Simulation summary

LDA+SOC run on PtS, 2D slab finished: average DOS within approximately ±0.2 eV of the Fermi level = 0.532 states/eV per atom
DFT (LDA) run on Ti (Fm-3m) finished: average DOS within approximately ±0.2 eV of the Fermi level = 1.593 states/eV per atom, mean Fermi speed = 3.771 10⁵ m/s, intraband plasma frequency ωp (isotropic average) = 6.393 eV, direction-averaged resistivity scaling figure of merit (ρ0λ) = 4.927 10⁻¹⁶ Ω m², structural energy difference ΔE relative to the hcp phase = 50.87 meV atom⁻¹ [observed: Ti (P63/mmc): plasma energy 2.52 eV (Drude fit by eye to infrared optical constants)]